crystal	symmetry	method	volume [Å³ per atom]	experimental value
cubic BiAuPtPd	F-43m, #216	r²SCAN	18.4	-
CuTa2O6	Immm	r²SCAN	11.8	-
tetragonal Ru<sub>3</sub>CoSc<sub>4</sub>	I4/mmm, #139	r²SCAN	16.2	-
tetragonal BiPd<sub>2</sub>Sc<sub>2</sub>	P4/mbm, #127	r²SCAN	19.8	-
triclinic RhHg<sub>2</sub>F<sub>8</sub>	P-1, #2	r²SCAN	13.9	-
orthorhombic Ga<sub>3</sub>ZnNb<sub>12</sub>	Pmmm, #47	r²SCAN	17.1	-
monoclinic Sn<sub>2</sub>Mg<sub>3</sub>Ca	C2/m, #12	r²SCAN	26.2	-
gamma-ZrNa<sub>2</sub>F<sub>6</sub>	-	r²SCAN	13.2	volume = 13.34 Å³/atom (diffraction)
FrAlCl4	Pnma	r2SCAN+rVV10	32.0	-
Y4AlSe3	Cmmm	r2SCAN+rVV10	24.6	-
tetragonal CuIr<sub>2</sub>Sc<sub>3</sub>	P4/mmm, #123	r²SCAN	16.7	-
triclinic Bi<sub>4</sub>Cs<sub>6</sub>O<sub>9</sub>	P-1, #2	r²SCAN	25.7	volume = 24.97 Å³/atom (diffraction)
tetragonal Al<sub>2</sub>Ga<sub>2</sub>Eu	I4/mmm, #139	r²SCAN	19.9	-
tetragonal AgCeAs<sub>2</sub>	P4/nmm, #129	r²SCAN	21.7	volume = 21.88 Å³/atom (diffraction)
monoclinic Sn<sub>2</sub>Co<sub>2</sub>YLaC	Cm, #8	r²SCAN	19.7	-
SrYGe3	Cmcm	r²SCAN	24.6	-
orthorhombic WCa<sub>2</sub>BaN<sub>4</sub>	Pmn2<sub>1</sub>, #31	r²SCAN	18.4	-
tetragonal Rh<sub>4</sub>Sr<sub>2</sub>GeSb<sub>3</sub>	P-4m2, #115	r²SCAN	21.2	-
ScNiZn11	C2/m	r²SCAN	14.3	-
NaLiMn(CO3)(PO4)	P21	r2SCAN+U	11.9	-
Ba2Au3InGe4	P-4m2	r²SCAN	23.4	-
triclinic YbSe<sub>4</sub>Br<sub>6</sub>	P-1, #2	r2SCAN+rVV10	29.5	-
tetragonal PdNiTi<sub>4</sub>	P4/mmm, #123	r²SCAN	15.2	-
orthorhombic Co<sub>4</sub>LaSi	Cmmm, #65	r²SCAN	14.7	-